First-principles data

| crystal | space group | system | theory | computed band gap [eV] | experimental value |
|---|---|---|---|---|---|
| SrH2 | Fm-3m | - | HSE06@PBE | 1.8 | - |
| rhombohedral Ti2Te2P | R-3m, #166 | - | r2SCAN+rVV10 | 0.0 | band gap = 0 eV (rhombohedral tetradymite type, metallic, no gap) |
| weberite-type La3TaO7 | Cmcm, #63 | - | HSE06@PBE | 5.4 | band gap = 4.6 eV (orthorhombic weberite) |
| La | - | (10-10) film, about 10 Å thick | r2SCAN+rVV10 | 0.0 | - |
| tetragonal MgZnF4 | P-42_1m, #113 | - | HSE06@PBE | 7.1 | - |
| tetragonal HfZrGe2O8 | I-4, #82 | - | GW (G₀W₀@PBE) | 5.7 | - |
| monoclinic PtNiGe2(010) surface | P2_1/m, #11 | 5.4 Å film | PBEsol | 0.0 | - |
| trigonal CrWN2 | P-3m1, #164 | - | PBE | 0.0 | - |